First-principles data

HSEsol predicts that orthorhombic molybdenum monoboride ((100) in-plane biaxial strain of +3.6%) has a D(E) averaged from about 0.2 eV below to about 0.2 eV above EF of 0.365 states/eV per atom, an average vF of 7.031 10⁵ m/s, an elastic strain energy of 53.12 meV/atom and a ⟨σ∥⟩ (tension positive) of 22.46 GPa.

HSE06 gives AgTlS [P4/nmm] an effective mass of electrons of 0.19 m_e.

r2SCAN predicts that D019 MoIr3 (remark: without LO-TO splitting) has a highest optical phonon frequency at Γ of 217 cm-1.

rev-vdW-DF2 gives ordered Mg0.5Zn0.5SiAs2 [I-4] an average volume per atom of 22.9 A^3/atom.

HSE06 predicts that ordered Cd0.25Hg0.5Zn0.25S [Cm] has a calculated minimum direct energy gap of 1.315 eV.

WC predicts that Sr2CAs2ClBr [Cm] has a calculated minimum direct energy gap of 1.256 eV.

BEEF-vdW predicts that Ga2B2N2SbAs [Cm] has a formation energy per atom of 0.01 eV per atom.

PET-OMAD-S (machine-learned potential) predicts that ZnSnAsSb [I212121] (remark: without LO-TO splitting) has a highest optical phonon frequency at Γ of 222 cm-1.

PET-OMat-S (machine-learned potential) gives YSc2AlN4 [R-3m] ((10-10) in-plane biaxial strain of +1.6%) a frequency of the lowest Γ-point optical mode (negative values denote imaginary frequencies) of 108.3 cm-1.

PET-OMAD-S (machine-learned potential) predicts that Pb3CdTe4 [Pmmm] (remark: without LO-TO splitting) has a highest optical phonon frequency at Γ of 113 cm-1.

PET-OMAD-S (machine-learned potential) predicts that magnesium phosphide (Mg3P2) [P-3m1] has an average volume per atom of 19.2 A^3/atom. In the lab, Mg3P2 (Pn-3m) shows a volume of 20.75 Å³/atom (diffraction).

PBEsol gives BaSrCu3O5 [Amm2] an average volume per atom of 13.8 A^3/atom.

r2SCAN predicts that Zr2TiC3 [Immm] has a cell parameter a of 3.250 Å, a unit-cell edge length b of 4.610 Å, a lattice constant c of 9.735 Å, a mass density of 6.066 g/cm3 and a mean nearest-neighbour distance of 2.269 Å.

PBEsol predicts that TaNiGa [F-43m] ((001) in-plane biaxial strain of -1%) has an average volume per atom of 15.1 A^3/atom.

PBEsol predicts that Na2AcYS4 [P2/m] has an orientationally averaged electronic relative permittivity εr,∞ of 5.226 and a n∞ (orientational average) of 2.286.

PBEsol predicts that BaAl2Ge2 [Fmmm] has a calculated bandgap energy of 0.00 eV.

PET-MAD-S 1.6 (machine-learned potential) gives Ti2WAl3 [Cmmm] a formation energy per atom of -0.31 eV per atom.

HSE06 gives Hf2Ta2CN3 [P4mm] (in the unit cell of Hf2Zr2CN3) a calculated bandgap energy of 0.00 eV.

optB86b-vdW predicts that HfGe3O8 [P2/m] has a calculated bandgap energy of 1.64 eV.

PBEsol gives As2S5 [Fdd2] a calculated bandgap energy of 1.95 eV. When As2S5 (amorphous) is measured, the optical gap is 2.2 eV (optical absorption edge).

PBEsol predicts that RbKBaSnI6 [R3] has a transverse acoustic velocity vT in polycrystalline form of 0.966 km/s and a Debye temperature derived from elastic moduli of 89.26 K.

PBEsol gives Sc2InO [R-3m] an average volume per atom of 16.3 A^3/atom.

r2SCAN gives InMnO3 [P63/mmc] (under an applied pressure of 3 GPa) (remark: without LO-TO splitting) a highest optical phonon frequency at Γ of 724 cm-1. Experiment gives InMnO3 (hexagonal ferroelectric P6_3cm, P63cm) at ambient pressure a highest zone-centre phonon of 680 cm⁻¹ (10 K, polarised Raman spectroscopy).

PBEsol gives Li2BaMg2Ga2 [R-3m] an average volume per atom of 23.6 A^3/atom.